Computed values

At the r²SCAN level, Y₂Ni₃MnGe₄ (P4̄m2, #115) ((001) biaxial strain, ε = -1.6%) shows a density of states within about 0.2 eV of the Fermi level of 0.447 states/eV per atom, a largest spin moment on one atom of 3.658 μB and a mean in-plane stress, positive in tension of -2.744 GPa.

According to PBEsol+DMFT, Mg2MnGa3 (R-3m) has a largest lasting moment of a d shell in the paramagnet of 2.001 μB and a largest instantaneous moment of a d shell of 2.664 μB.

According to rVV10, InSbSe₄ (P1, #1) has a density of 5.582 g/cm³, a mean distance to the nearest neighbour of 2.647 Å, a lattice constant a of 8.706 Å, a lattice constant b of 9.271 Å and a lattice constant c of 9.677 Å.

At the PET-MAD-S 1.6 (machine-learned potential) level, Cs2ZnSi (Cmcm) (-1% biaxial strain in the (001) plane) shows a volume of 37.4 Å³/atom.

According to r2SCAN+rVV10, CuPdSn₂S₆ (Cm, #8) has a net moment of 0.10 μB/atom.

According to r²SCAN, Fe4Cu3Pt2 (Imm2) has a density of states within about 0.2 eV of the Fermi level of 0.644 states/eV per atom, a spin polarisation near the Fermi level of -59.58 % and a largest spin moment on one atom of 3.110 μB.

At the PBEsol level, Sc₃NiGa₃Ge₂ (P6̄2m, #189) shows a lowest optical phonon at the zone centre (negative if imaginary) of 116.7 cm⁻¹.

At the PBEsol level, KCo₂Se₂ (I4/mmm, #139) shows a density of 5.539 g/cm³, a mean distance to the nearest neighbour of 2.514 Å, a lattice constant a of 3.810 Å, a lattice constant c of 13.01 Å and a mean distance from the K site to its 20 nearest neighbours of 3.598 Å. Experimentally, it has a = 3.841, c = 13.802 Å (synchrotron powder diffraction).

According to r²SCAN, Pt₃Ni₅ (R3̄m, #166) (at p = 2.5 GPa) has a net moment of 0.62 μB/atom.

According to PBEsol, Ta2NbW2V4 (C2/m) has a volume of 15.1 Å³/atom.

According to LDA, Mg₂RuIn (P6₃/mmc, #194) has a density of states within about 0.2 eV of the Fermi level of 0.526 states/eV per atom.

At the PBEsol level, InAlO3 (R3c) (remark: doubtful: two programs disagree under PBEsol) shows a birefringence (extraordinary less ordinary index) of -0.065.

According to r²SCAN, BaTlO₃ (Pm3̄m, #221) has a Poisson's ratio (Hill average) of 0.288, a longitudinal speed of sound in a polycrystal of 4.748 km/s, a transverse speed of sound in a polycrystal of 2.591 km/s and an elastic Debye temperature of 342.7 K.

According to r²SCAN, IrHgS₄ (P2/m, #10) has an elastic Debye temperature of 232.8 K.

According to CHGNet 0.3.0 (machine-learned potential), In₅CN₄ (I4/m, #87) ((110) biaxial strain, ε = +2.25%) has a volume of 14.0 Å³/atom.

At the HSE06 level, RbAu₂PSe₄ (I222, #23) ((001) biaxial strain, ε = +2.25%) shows a lattice constant a of 6.582 Å, a lattice constant b of 8.718 Å, a lattice constant c of 8.875 Å, a density of 5.389 g/cm³, a mean distance to the nearest neighbour of 2.465 Å and a shortest distance from Se to its first shell of neighbours of 2.239 Å.

At the DD-r2SCANH level, Ca₃Ga₃Sn₂VO₁₄ (P321, #150) shows a calculated smallest direct gap of 3.959 eV and a median energy of the optical transitions of 9.986 eV.

According to r²SCAN, Mg₂ZrTiO₆ (R3, #146) ((112̄0) biaxial strain, ε = -1.2%) has a strain normal to the (11-20) plane of 0.897 %.

At the HSE06 level, La₄PdO₈ (Cmmm, #65) (remark: doubtful) shows a mean electron mass of 1.32 m_e.

At the r2SCAN+D3(BJ) level, Sn₃S₃Se₂Te (P3m1, #156) ((0001) biaxial strain, ε = -0.8%) (remark: doubtful: the average over energy may be far from the value at the Fermi level itself, and can even change the other way) shows a density of states within about 0.2 eV of the Fermi level of 0.136 states/eV per atom.

At the HSE06 level, SrCaPd₂Al₄Si₂ (C2, #5) ((100) biaxial strain, ε = -2.4%) shows a volume of 18.6 Å³/atom.

At the MACE-MPA-0 (machine-learned potential) level, Fe₃GaSn₂ (P6/mmm, #191) (remark: not the ground state) shows an energy of formation of -0.04 eV/atom.

According to LDA (VWN), V5CuOs4 (P4/mmm) (on the lattice of V5CuFe4) has a calculated band gap of 0.00 eV.

At the MEAM (force field) level, TiCo₇ (Fm3̄m, #225) ((001) biaxial strain, ε = -0.75%) shows an energy relative to the unstrained cell of 0.427 meV/atom and a mean in-plane stress, positive in tension of -0.824 GPa.